DFT results

When NaAg2 (space group Fd-3m) is calculated with DFT (PBEsol), the resistivity ρ at 300 K is 5 μΩ·cm.
When rock-salt TiC (space group Fm-3m) (under biaxial strain of -1.6% in the (001) plane) is calculated with DFT (PBEsol), the resistivity ρ at 300 K is 11 μΩ·cm. In the lab, unstrained TiC (cubic (A1), Fm-3m) shows a resistivity of 68 μΩ cm.
We ran DFT (PBEsol) on HfTaCN (space group P3m1) (with the lattice vectors of HfZrCN) and found that its resistivity ρ at 300 K is 34 μΩ·cm.
We ran DFT (PBEsol) on Pd (under biaxial strain of +2.25% in the (001) plane) and found that its resistivity ρ at 300 K is 9 μΩ·cm. In experiments on unstrained Pd (Fm-3m), the resistivity is 11 μΩ cm (293 K).
We ran DFT (PBEsol) on kotulskite (PdTe) (space group P63/mmc) (+1.5% biaxial strain in the (0001) plane, other dimensions held) and found that its resistivity ρ at 300 K is 23 μΩ·cm. In experiments on unstrained PdTe (NiAs-type hexagonal, P63/mmc), the resistivity is 61.7 μΩ cm (single crystal, 300 K, four-probe resistivity).
When AlB2-type YB2 (space group P6/mmm) (-3.6% biaxial strain in the (0001) plane, other dimensions held) is calculated with DFT (PBEsol), the resistivity ρ at 300 K is 12 μΩ·cm. Measurements on unstrained YB2 (P6/mmm) find a resistivity of 39 μΩ cm (300 K).
We ran r2SCAN meta-GGA on TaP (space group P-6m2) (with the lattice vectors of MoP) and found that its resistivity ρ at 300 K is 14 μΩ·cm. As measured, unstrained TaP (I41md) has a resistivity of 77.98 μΩ cm (single crystal, in the basal plane, 300 K, dc transport in a PPMS).
When D022 TiAl3 is calculated with r2SCAN meta-GGA, the resistivity ρ at 300 K is 10 μΩ·cm. In the lab, TiAl3 (I4/mmm) shows a resistivity of 20 μΩ cm (film, approximate value).
We ran r2SCAN meta-GGA on TaNbCN (space group P3m1) (with the lattice vectors of TaMoCN) and found that its resistivity ρ at 300 K is 29 μΩ·cm.
We ran r2SCAN meta-GGA on Pt (applied [110]–[001] shear of +2.4%) and found that its resistivity ρ at 300 K is 10 μΩ·cm. In experiments on unstrained Pt (Fm-3m), the resistivity is 10.6 μΩ cm (bulk).
We ran DFT (PBEsol) on hcp Hf (space group P63/mmc) (-2% biaxial strain in the (0001) plane) and found that its resistivity ρ at 300 K is 32 μΩ·cm. As measured, unstrained Hf (P63/mmc) has a resistivity of 35.5 μΩ cm (polycrystal, 293 K, arc-melted crystal bar, interpolated between measured temperatures).
We ran DFT (PBEsol) on NiAs-type SnCu (at 2 GPa) and found that its resistivity ρ at 300 K is 5 μΩ·cm.